olivine-type Li2ZnI4: calculated and measured properties

Volume: lab: 31.79 Å³/atom (diffraction) | calculated: r²SCAN+rVV10 31.01 Å³/atom